DFT results

- Sc2CuGa3 (P3m1): DFT (r2SCAN) room-temperature resistivity 21.5 μΩ·cm
- WSn2S2Se4 (P3m1): r2SCAN+rVV10 lowest optical-branch frequency at the BZ center (negative for an imaginary mode) 19.39 cm⁻¹
- BaAl3Si (I4mm): DFT-PBEsol single-crystal elastic constant C33 96.47 GPa, single-crystal elastic constant C44 56.02 GPa, Drude ħω_p (rms average over x, y and z) 4.334 eV, basal-plane Drude plasma energy ħω_p 4.810 eV, ħω_p,c 3.175 eV, orientationally averaged ρλ figure of merit 18.34 10⁻¹⁶ Ω m²
- PdCu3 (I4/mmm): DFT (r2SCAN) basal-plane ρλ 9.223 10⁻¹⁶ Ω m², ρλ figure of merit for c-axis transport 7.902 10⁻¹⁶ Ω m²
- Mg3Hf2TiIr3Ga3 (Imm2): DFT (r2SCAN) cell volume per atom 15.8 Å³/atom
- Y2PdN2 (I4/mmm): DFT-PBEsol calculated band gap Eg 0.00 eV
- RbBrF2 (R-3m), under biaxial strain of -2.25% in the (0001) plane, other dimensions fixed: DFT (r2SCAN) mean distance to the closest neighbouring atom 2.173 angstrom, min. Rb–1NN distance 2.775 angstrom, longest Rb–neighbour distance in the first coordination sphere 2.775 angstrom
- Sn3AsO4F3 (R3): DFT-PBEsol (remark: doubtful: two programs disagree under PBEsol) calculated band gap Eg 3.36 eV
- Ta2HfAsP2 (Amm2), keeping the Ta2NbAsP2 lattice: DFT (r2SCAN) total EPC strength λ 0.433, electron mean free path at 300 K 3.850 nm
- Ca4ZnO5 (I4): hybrid DFT (HSE06) lattice constant a 7.390 angstrom, unit-cell edge length c 4.784 angstrom, ρ_calc 3.886 g/cc, mean distance to the closest neighbouring atom 2.241 angstrom
- magnesite (MgCO3), under biaxial strain of +1.5% in the (0001) plane: DFT-PBEsol electron effective mass 1.17 m_e
- MnGeO3 ilmenite: vdW-DF2 net magnetization 0.00 μ_B/atom
- Zr2CSb (P63/mmc): DFT-PBEsol D(E) averaged from about 0.2 eV below to about 0.2 eV above EF 0.499 states/eV per atom
- K2CaTa2O7 (I4/mmm): DFT-PBEsol ΔHf -2.78 eV per atom
- GaSbSe4 (P-42c): r2SCAN+D3(BJ) electron effective mass 1.06 m_e
- Ca2PdPtGa4Sn2 (Amm2): PET-OMat-S (machine-learned potential) Hill shear modulus 22.51 GPa, Young's modulus (Voigt–Reuss–Hill average) 60.46 GPa, highest Gamma-point phonon wavenumber of the calculated cell 207.6 cm⁻¹, mixing enthalpy with respect to I4mm CaPdGa2Sn and I4mm CaPtGa2Sn -0.088 meV/atom, Poisson's ratio (Hill) 0.343, longitudinal sound speed in the polycrystalline material 3.722 km/s
- MgMn6Se5Te2 (R3m), keeping the MgZn6Se5Te2 lattice: PBEsol+DMFT maximum long-time d-shell magnetic moment in the paramagnetic phase 4.777 μB, max. instantaneous d moment 4.800 μB
- CrGeF6 (P-1), keeping the CuGeF6 lattice: hybrid DFT (HSE06) net magnetization 0.50 μ_B/atom
- TaVCu6Zn4 (I4/mmm): PET-OMAD-S (machine-learned potential) (remark: without LO-TO splitting) highest-frequency Γ mode without LO–TO splitting 259 cm⁻¹
- RuMnTe4 (P2/m): r2SCAN+rVV10 calculated band gap Eg 0.00 eV
- VNi5 (P-1): HISS cell volume per atom 10.5 Å³/atom
- Sn3SiGe4 (Amm2), +0.5% biaxial strain in the (100) plane: DFT-PBEsol lowest optical-branch frequency at the BZ center (negative for an imaginary mode) 39.53 cm⁻¹
- ZnS (I4/m): DFT-PBEsol cell volume per atom 22.9 Å³/atom; vs measured: ZnS (10-layer polytype, P63mc): volume 19.76 Å³/atom (diffraction)
- Rh3AuZn2 (P4/mmm): DFT (r2SCAN) D(E) averaged from about 0.4 eV below to about 0.4 eV above EF 1.027 states/eV per atom, highest Gamma-point phonon wavenumber of the calculated cell 253.5 cm⁻¹